Calculated properties

At the HSE06 level, paraelectric lithium tantalate shows a volume per atom of 10.6 Å^3/atom. In experiments on LiTaO3 (R3c), the volume is 10.56 Å³/atom (diffraction). At the r²SCAN level, Cs2S2O6 (cesium dithionate) (P6_3mc) shows a formation energy per atom of -1.78 eV atom⁻¹. At the r²SCAN level, TaNb2O3 (P42/mmc) shows a net transport spin polarization along the majority-spin direction of 0.0 %, a lowest Drude plasma frequency in any crystal direction of 4.83 eV, a maximum plasma frequency over all directions of 5.06 eV, a ρλ product of 12.4 10⁻¹⁶ Ω m², a resistivity–mean free path product along the most favorable axis of 12.1 10⁻¹⁶ Ω m² and a resistivity times electron mean free path along the axis where the product is largest of 13.0 10⁻¹⁶ Ω m². According to PBE, Tl5Se2I (I4/mcm) has an electron effective mass in the lightest direction of 0.187 m0, an effective electron mass mn* in the direction of largest mass of 0.337 m0, a m*_DOS,e of 0.313 m0, a vertical energy gap from the conduction band edge to the next band up of 0.10 eV, a mh* along the lightest direction of 0.248 m0 and a hole effective mass in the heaviest direction of 0.667 m0. According to r²SCAN, AuBaRa (R3m) has a formation energy per atom of -0.54 eV atom⁻¹. At the r2SCAN+rVV10 level, Bi4OI (P-3m1) shows a net magnetization of 0.00 μB per atom. At the a learned potential, at 300 K with vibrations, on a structure that the potential relaxed and DFT didn't level, Be2LuB6 (Immm) shows a volume at 300 K from a machine-learned potential including vibrational effects of 8.49 Å^3/atom. At the r²SCAN level, Zn2Cd2La (I4/mmm) shows a density of 7.38 g/cm³, a signed distance to the hull of all other phases (positive above) of 5 meV atom⁻¹ and a density of states at the Fermi energy of 0.78 per eV per atom. According to HSE06+D3, SbSBr (antimony sulfobromide) (Pnma) has a volume per atom of 25.2 Å^3/atom. When it is measured, the volume is 26.75 Å³/atom (diffraction). According to r²SCAN, double perovskite AgCs2AsCl6 has a volume per atom of 28.4 Å^3/atom. At the G₀W₀@r2SCAN (with r2SCAN's spin-orbit coupling added) level, K2OHBr (P2_1/m) shows a calculated spin-orbit-corrected G0W0 minimum direct gap of 6.81 eV and a calculated minimum direct gap minus fundamental gap from G0W0 with spin-orbit coupling of 0.00 eV. According to the Wannier-Mott model (on r2SCAN's masses and permittivity), beta-tellurium monoiodide (C2/m) has an exciton radius in the hydrogenic Wannier-Mott model of 16.1 angstrom and an Eb (Wannier-Mott) of 0.043 eV. At the r2SCAN with spin-orbit coupling level, LuCuTe2 (P3m1) (temperature: 600, doping: 20) shows an n-type conductivity mass at 600 K and a doping level of 10²⁰ cm⁻³ of 0.54 m0, a (S²σ)_max for electron doping (CRTA, τ = 10 fs, T = 600 K) of 76.4 μW/(cm K²), a maximum n-type power factor along the best axis at 600 K (τ = 10 fs) of 113.6 μW/(cm K²), a conductivity effective mass at a hole concentration of 10²⁰ cm⁻³ and 600 K of 0.40 m0, a p-type PF_max (600 K, τ = 10 fs) of 13.1 μW/(cm K²) and a best-axis power factor S²σ at optimal hole doping at 600 K for a relaxation time of 10 fs of 13.3 μW/(cm K²). At the r²SCAN level, BeKB3N4 (P1) (temperature: 300) shows a largest principal value of the r2SCAN BTE lattice thermal conductivity tensor at 300 K of 25.91 W/mK, a directionally averaged lattice thermal conductivity κl at 300 K for a monoisotopic composition (Peierls–Boltzmann equation, r2SCAN) of 19.58 W/mK, a relative weight of four-phonon processes in the scattering of heat-conducting phonons at 300 K (r2SCAN Boltzmann transport) of 14 % and a κ-weighted median phonon MFP (r2SCAN, BTE, 300 K) of 17.4 nm. At the r2SCAN+rVV10 level, K2Ru3Ge3 (P-6m2) (remark: the magnetic order is undecided) shows a largest atomic magnetic moment of 0.45 μB, a μ0M of 0.08 T, a Fermi-level spin polarization magnitude of 18 % and an energy of the lowest non-ferromagnetic order relative to the ferromagnetic state of 0.0 meV per magnetic atom. According to HSE06, CuAuH2Se2 (P2/c) has a calculated smallest direct gap of 2.52 eV. At the r²SCAN level, GaKAsH (P3m1) shows a formation energy per atom of -0.51 eV atom⁻¹. At the linear response in PBEsol level, In2LaBa (Cmmm) shows a λe-ph of 0.59. According to r²SCAN, KTeO3 (Fm-3m) has a high-frequency dielectric constant ε∞ of 7.76, a wavenumber of the lowest optical phonon at the Γ point of 92 cm^-1, a wavenumber of the highest vibrational mode at the Brillouin zone center with TO–LO splitting of 609 cm^-1 and a mean infrared-active phonon frequency of 108 cm^-1. At the r²SCAN level, Ba2HfZrO6 (P4/mmm) shows a net magnetization of 0.00 μB per atom. At the r2SCAN+rVV10 level, CsNbAs2O8 (C2/m) shows a net magnetization of 0.00 μB per atom. At the r²SCAN level, NaBiO3 (Pnma) shows a volume per atom of 12.9 Å^3/atom. In the lab, NaBiO3 (R-3) shows a volume of 14.31 Å³/atom (diffraction). According to r²SCAN, AlYGeO5 (Pbam) has an effective mass of electrons of 0.52 m0. According to r2SCAN+rVV10, NiYSb (F-43m) has a net magnetization of 0.00 μB per atom. According to r²SCAN, AlRe3Th2 (P6_3/mmc) has a formation energy per atom of -0.23 eV atom⁻¹. At the r²SCAN level, SrZnO2 (Pnma) (remark: without LO-TO splitting) shows a maximum zone-center phonon frequency (no LO-TO splitting) of 651 cm^-1. According to r²SCAN, Ga6CdMgEr2 (Imm2) (remark: 4f moments left out) has a net magnetization of 0.00 μB per atom. At the r²SCAN level, KFeS2 (potassium dithioferrate) (C2/c) shows a hole effective mass in the heaviest direction of 6.11 m0, an energy separation between the highest and second-highest valence bands at the VBM k-point of 0.35 eV, a smallest vertical gap to the next band up among states near the conduction band edge of 0.04 eV and a minimum energy spacing between the highest and second-highest valence bands near the band edge of 0.21 eV. At the r2SCAN+rVV10 level, Cs3Ge2Cl7 (I4/mmm) shows a density of 3.51 g/cm³, a signed distance to the hull of all other phases (positive above) of 18 meV atom⁻¹ and a cohesive energy Ec of 3.34 eV atom⁻¹. At the r2SCAN+D4 level, PtBiI (P-3m1) (spin-unpolarized) shows a volume per atom of 29.0 Å^3/atom. At the r²SCAN level, AlNb4GeC2 (P-6m2) shows a ρ(300 K) of 20.4 micro-ohm cm. According to PBEsol, NaZnBi (P4/nmm) has an αK_T (PBEsol, 300 K) of 2.36 MPa/K and an adiabatic temperature rise per unit pressure at 300 K (PBEsol) of 16.2 K/GPa.